HSE06@PBE gives In3GaO6 (#146) (-1% biaxial strain in the (0001) plane) a computed smallest direct gap of 2.752 eV.
PBE predicts that hcp hafnium has a density of states within about 0.2 eV of the Fermi level of 0.791 states/eV per atom and a mean Fermi velocity of 4.003 10⁵ m/s.
PW91 predicts that a sheet of HfZrO4 (+1% uniaxial strain in its plane, at right angles to a shortest lattice vector) has an ionization potential of 8.14 eV.
PBE gives a 2D slab of Ta4SeTe (+0.75% uniaxial strain in its plane, at right angles to a shortest lattice vector) a work function of 3.79 eV.
PBE predicts that Ba2LaAg3O7 (#47) has a formation energy of -1.52 eV per atom.
PET-OMat-S+D3(BJ) (machine-learned potential) predicts that Ga5AlP4As2 (#8) (-4.5% biaxial strain in the (100) plane, other dimensions held) has an energy relative to the unstrained cell of 52.08 meV/atom and a mean in-plane stress, positive in tension of -9.726 GPa.
PET-OMat-S (machine-learned potential) predicts that ZnIn2TiN4 (#187) has a formation energy of -0.27 eV per atom.
PBE+U gives RbCuFeF6 (#15) a largest spin moment on one atom of 4.390 μB.
PBE predicts that In4P2AsSb (P-42m) has a formation energy of -0.17 eV per atom.
PBEsol predicts that Zr3TiO8 (Pmm2) has a computed smallest direct gap of 2.823 eV.
SevenNet-l3i5+D3(BJ) (machine-learned potential) gives InGa3Se4 (#156) (-1% biaxial strain in the (0001) plane) an energy relative to the unstrained cell of 1.660 meV/atom and a mean in-plane stress, positive in tension of -1.050 GPa.
r2SCAN gives rock-salt GeSe (Fm-3m) (at 3 GPa) a volume of 21.2 Å³ per atom. In the lab, GeSe (Pnma) at ambient pressure shows a volume of 22.91 Å³/atom (diffraction).
PBEsol predicts that GeSi3O8 (#47) has an energy relative to the Immm order of 7.917 meV/atom.
SevenNet-0+D3(BJ) (machine-learned potential) gives LaYAl2O6 (#121) (+1.6% uniaxial strain along [100]) an energy relative to the unstrained cell of 2.126 meV/atom and a uniaxial stress, positive in tension of 4.005 GPa.
PBEsol predicts that wurtzite indium phosphide has a bulk modulus of 67 GPa. In the lab, InP (F-43m) shows a bulk modulus of 71 GPa (from measured elastic constants).
PBE+D3(BJ) predicts that Cd6S3Se2Te (#123) (at 4 GPa) (remark: doubtful) has a density of states within about 0.4 eV of the Fermi level of 0.143 states/eV per atom.
PBEsol+U gives LaAgTi2O6 (#123) a volume of 11.8 Å³ per atom.
PBEsol gives strontium lanthanum gallate (#107) (-1.5% biaxial strain in the (100) plane, other dimensions held) a mean distance to the nearest neighbour of 2.076 Å, a shortest distance from O to its first shell of neighbours of 1.897 Å and a longest distance from O to its first shell of neighbours of 2.370 Å.
PBEsol gives CoNi4Si10 (R-3m) (+2% uniaxial strain along [0001]) a density of states within about 0.4 eV of the Fermi level of 0.239 states/eV per atom, an energy relative to the unstrained cell of 3.850 meV/atom and a uniaxial stress, positive in tension of 4.582 GPa.
PBE predicts that MgZn5O6 (#8) has a mean electron effective mass of 0.18 electron masses.
r2SCAN+D3(BJ) gives PbHgS2 (#160) (at 6 GPa) a volume of 21.7 Å³ per atom.
PBEsol predicts that spinel MgRh2O4 (+1% biaxial strain in the (111) plane) has a volume of 11.2 Å³ per atom. In the lab, unstrained MgRh2O4 (Fd-3m) shows a volume of 11.08 Å³/atom (diffraction).
r2SCAN+rVV10 predicts that Th2N2BrCl (#11) (+3% biaxial strain in the (001) plane) (remark: doubtful) has a hole mass (harmonic mean over directions) of 1.133 m_e.
PBEsol predicts that YSc7N8 (#10) (-1.5% biaxial strain in the (001) plane) has a longest distance from Y to its first shell of neighbours of 2.314 Å and a strain normal to the (001) plane of 0.703 %.